First-principles data

Experimentally, GaAs (F-43m) has a volume of 22.59 Å³/atom (diffraction). GGA-PBEsol gives GaAs (gallium monoarsenide) a cell volume per atom of 23 A^3/atom.
MACE-MPA-0 (machine-learned potential) predicts that Ga3NPAs in Cm has a cell volume per atom of 18 A^3/atom.
PET-MAD-S 1.6 (machine-learned potential) predicts that ZrTi$_3$V$_2$N$_6$ in Pmm2, #25 (-1.6% biaxial strain in the (001) plane) has a cell volume per atom of 10 A^3/atom.
PET-OMAD-S+D3(BJ) (machine-learned potential) gives HYO2 in Pnma a cell volume per atom of 11 A^3/atom.
PET-MAD-S 1.6 (machine-learned potential) predicts that TiMoIr3Co3 in P-4m2 has a cell volume per atom of 13 A^3/atom.
GGA-PBEsol gives Cd$_2$STe in Cm, #8 (+3% biaxial strain in the (010) plane) a cell volume per atom of 30 A^3/atom.
Experimentally, PtSi (Pnma) has a volume of 14.79 Å³/atom (diffraction). GGA-PBE gives PtSi in P63/mmc a cell volume per atom of 16 A^3/atom.
GGA-PBE gives Fe$_3$CoB$_4$ in Pm, #6 (-1.5% uniaxial strain along [010]) a cell volume per atom of 8 A^3/atom.
In the lab, MgCuSn (F-43m) shows a volume of 20.09 Å³/atom (diffraction). PET-MAD-S 1.6 (machine-learned potential) gives MgCuSn in F-43m a cell volume per atom of 20 A^3/atom.
GGA-PBEsol gives Hf2ZrMoN4 in P3m1 (+0.8% uniaxial strain along [11-20]) a cell volume per atom of 11 A^3/atom.
PET-OMat-S (machine-learned potential) gives TiGeSi in Fdd2 a cell volume per atom of 15 A^3/atom.
GGA-PBE predicts that ZrTaGe2 in No. 25 has a cell volume per atom of 18 A^3/atom.
GGA-PBE predicts that VPt$_7$Si$_5$Ge$_3$ in Pm, #6 has a cell volume per atom of 16 A^3/atom.
GGA-PBE gives Ti2WCr2B5 in R-3m a cell volume per atom of 10 A^3/atom.
BLYP predicts that LiAgB$_2$Si$_2$ in P$\bar{3}$m1, #164 has a cell volume per atom of 15 A^3/atom.
r2SCAN+D3(BJ) predicts that InB$_6$N$_7$ in Fmm2, #42 has a cell volume per atom of 10 A^3/atom.
PET-OMat-S (machine-learned potential) gives PtNi$_3$Ge$_4$ in P4/mmm, #123 (at 10 GPa) a cell volume per atom of 13 A^3/atom.
GGA-PBEsol predicts that VPtNi in Pmmm has a cell volume per atom of 13 A^3/atom.
PET-MAD-S 1.6 (machine-learned potential) gives In$_4$GaAlP$_6$ in Pm, #6 (+1.5% uniaxial strain along [100]) a cell volume per atom of 24 A^3/atom.
GGA-PBEsol gives InGa3O6 in R-3 a cell volume per atom of 10 A^3/atom.
PET-OMat-S (machine-learned potential) predicts that K$_2$BiAsSnS$_6$ in P3, #143 has a cell volume per atom of 28 A^3/atom.
DFT-LDA gives Ge$_2$SSe in Pmn2$_1$, #31 a cell volume per atom of 20 A^3/atom.
GGA-PBEsol gives ZrSnSe$_4$ in Cmmm, #65 a cell volume per atom of 27 A^3/atom.
PET-MAD-S 1.6 (machine-learned potential) predicts that Hf$_3$Zr$_3$TiN$_7$ in I4mm, #107 (-3.6% biaxial strain in the (100) plane) has a cell volume per atom of 11 A^3/atom.